Mo₃Re (Fm3̄m, no. 225) by PBEsol → electron-phonon-coupling-weighted log-average phonon energy 18.7 meV, clean-limit London penetration depth 32 nm, clean-limit coherence length 34 nm, superconducting gap anisotropy on the Fermi surface 37 %, twice the first moment of the Eliashberg function α²F(ω) 403 meV²
AlLa₃MnS₇ (P6₃, no. 173) by r²SCAN → magnetization M 0.00 μB per atom
BaSnS2 (P21/c) by r²SCAN+rVV10 → m*_DOS,e 0.70 m_e, m*_e along the lightest axis 0.22 m_e, largest principal value of the conduction-band effective mass tensor 0.95 m_e, splitting between the lowest and next conduction bands at the conduction band minimum 0.57 eV, hole density-of-states effective mass 0.85 m_e, lowest hole effective mass in any crystal direction 0.36 m_e
BeCs₂I₅Tl (I4/mcm, no. 140) by r²SCAN+rVV10 → magnetization M 0.00 μB per atom
zircon-type HfO₄Si by r²SCAN → heat of formation -3.47 eV/atom [experiment: formation enthalpy = -2050 kJ/mol (powder, 298 K, drop solution calorimetry)]
Mn₃S₂Se (Immm, no. 71) by r²SCAN+rVV10 → calculated density 4.76 g/cm3, E_compound − E_competing phases 27 meV/atom, atomization energy per atom 4.23 eV/atom
GeSbAsO6 (P312) by r²SCAN → conduction-band effective mass 0.52 m_e
Cd₂Si₂Sr (I4/mmm, no. 139) by isotropic Eliashberg theory in r²SCAN → isotropic Eliashberg T_c 0.1 K
InOSc₃ (Pm3̄m, no. 221) by LDA → magnetization M 0.00 μB per atom
CsTeSe3 (P21/c) by r²SCAN+rVV10 → heat of formation -0.49 eV/atom
KGe3TaO9 (P-6c2) by r²SCAN (remark: without LO-TO splitting) → maximum zone-center phonon frequency (no LO-TO splitting) 987 cm-1 [experiment: highest zone-centre phonon = 976 cm⁻¹ (powder, Raman)]
BrCsGeI₂ (Pm, no. 6) by HSE06 → computed energy band gap 1.04 eV
Ba2LaSbO6 (R-3) by r²SCAN (remark: without LO-TO splitting) → maximum zone-center phonon frequency (no LO-TO splitting) 721 cm-1
InP by r²SCAN+rVV10 with independent particles and G0W0's gap → independent-particle electronic dielectric constant 9.08, difference in optical absorption threshold between polarizations 0.00 eV, maximum theoretical power conversion efficiency (PCE) of a solar absorber layer 500 nm thick 30.4 %, α(1064 nm) 0.00 per μm [experiment: electronic permittivity = 9.61 (cubic)]
AgZnInSe3 (Cm) by HSE06 → computed energy band gap 0.95 eV
Ca₃Ge₅MgO₁₄ (P321, no. 150) by r²SCAN → heat of formation -2.40 eV/atom
K2BaO2 (P-3m1) by r²SCAN, of the electrons alone, at long wavelengths → optical birefringence 0.045, refractive index 1.827
Ni₇P₄ (P4̄3m, no. 215) by PBEsol → smallest principal plasma frequency 4.80 eV, intraband plasma frequency maximised over crystal directions 4.80 eV, Fermi velocity (RMS average) 3.80 10⁵ m/s, ρλ product 8.9 10⁻¹⁶ Ω m², ρλ along the best axis 8.9 10⁻¹⁶ Ω m², worst-axis ρλ product 8.9 10⁻¹⁶ Ω m²
As₂CaMn₂ (I4/mmm, no. 139) by r²SCAN → site magnetic moment (max.) 3.81 Bohr magnetons, magnetization 0.00 T, energy change from FM to the most stable non-FM ordering -392.8 meV per magnetic atom
BiCl (C2/m, no. 12) by r²SCAN+rVV10 → computed energy band gap 0.55 eV
F₂NaNbO₂ (Pc, no. 7) by r²SCAN → clamped-ion dielectric permittivity ε(∞) 3.34
BH₄Li (P4₂/mnm, no. 136) by the Bethe-Salpeter equation for an X-ray absorption spectrum (on r²SCAN's bands) → X-ray absorption cross section at the first maximum of the lithium K edge from the Bethe–Salpeter equation 12.1 Mb
ZnAs2O3Cl2 (P212121) by r²SCAN+D4 → heat of formation -1.33 eV/atom
NRe₃ (P6̄m2, no. 187) by r²SCAN → Drude plasma frequency calculated with r2SCAN 6.25 eV, r2SCAN square-wire resistivity ρ (w = 8 nm, T = 300 K) 14.7 micro-ohm cm, r2SCAN electron-phonon resistivity at 77 K in the Ziman approximation 1.65 micro-ohm cm, phonon-limited temperature coefficient of resistivity α (r2SCAN, 300 K) 0.40 % per K, electron transport lifetime τ_tr at 300 K (Drude model, r2SCAN) 8.7 fs, resistivity ratio of the least conductive to the most conductive direction at the r2SCAN level 1.55